Simulation summary

rhombohedral MgTi (R-3m) by PET-OMat-S (machine-learned potential) -> average volume per atom 19.1 Å³ per atom
orthorhombic CoCuAl2 (Cmme) by GGA-PBEsol -> average volume per atom 12.2 Å³ per atom
orthorhombic MgCdSn2Se4 (Cmmm) by GGA-PBE -> average volume per atom 25.2 Å³ per atom
cubic In4AsN3 (P-43m), +0.75% uniaxial strain along [111] by GGA-PBE -> average volume per atom 18.9 Å³ per atom
tetragonal MoWO6 (P4mm), -1.2% uniaxial strain along [110] by GGA-PBE -> average volume per atom 14.4 Å³ per atom
TaNbN2 (P-6), -1.5% uniaxial strain along [0001] by GGA-PBE -> average volume per atom 11.4 Å³ per atom
TlMnNiF6 (Imma) by PBE+U -> average volume per atom 15.7 Å³ per atom
monoclinic ZrTi3O8 (P2), -1.6% uniaxial strain along [001] by GFN1-xTB (tight binding) -> average volume per atom 9.7 Å³ per atom
tausonite (strontium titanate), +2% uniaxial strain along [110] by PET-MAD-S 1.6 (machine-learned potential) -> average volume per atom 12.0 Å³ per atom [expt.: unstrained SrTiO3 (Pm-3m): volume 11.91 Å³/atom (diffraction)]
trigonal Ni2GaAl2 (P3m1) by MACE-MPA-0 (machine-learned potential) -> average volume per atom 13.9 Å³ per atom
trigonal MgSiAs2 (magnesium silicon arsenide) (P3m1) by PET-OMAD-S (machine-learned potential) -> average volume per atom 23.9 Å³ per atom
PbBiGaTe4 (I-4m2) by MACE-MPA-0 (machine-learned potential) -> average volume per atom 35.0 Å³ per atom
HfZrNi6B (P4mm) by SevenNet-0 (machine-learned potential) -> average volume per atom 12.5 Å³ per atom
zuktamrurite (iron diphosphide) by GGA-PBEsol -> average volume per atom 12.3 Å³ per atom
rhombohedral Co8Ge5Si3 (R3), at 3 GPa by LAK -> average volume per atom 11.6 Å³ per atom
sillimanite (Al2SiO5), -0.8% biaxial strain in the (100) plane by MACE-MPA-0 (machine-learned potential) -> average volume per atom 10.7 Å³ per atom [expt.: unstrained Al2SiO5 (Pnma): volume 10.35 Å³/atom (diffraction)]
AlScHf2O7 (C2) by GGA-PBEsol -> average volume per atom 12.3 Å³ per atom
Mn3Co3AsP2 (P-62m) by PET-OMat-S (machine-learned potential) -> average volume per atom 11.9 Å³ per atom
LiNbO3-type MgTiO3 (R3c) by GGA-PBEsol -> average volume per atom 10.2 Å³ per atom [expt.: MgTiO3 (R-3): volume 10.26 Å³/atom (diffraction)]
Na2CuCl3 (P-3m1) by GGA-PBEsol -> average volume per atom 19.5 Å³ per atom
monoclinic HfNb3O8 (C2/m) by GGA-PBE -> average volume per atom 12.2 Å³ per atom
cubic GeTe (Fm-3m) by GGA-PBEsol -> average volume per atom 25.7 Å³ per atom [expt.: volume 27.27 Å³/atom (diffraction)]
orthorhombic FeCoNi (Imm2), -1% uniaxial strain along [010] by EAM (force field) -> average volume per atom 11.2 Å³ per atom
trigonal ZnSnPAs (P3m1) by MACE-MPA-0 (machine-learned potential) -> average volume per atom 24.9 Å³ per atom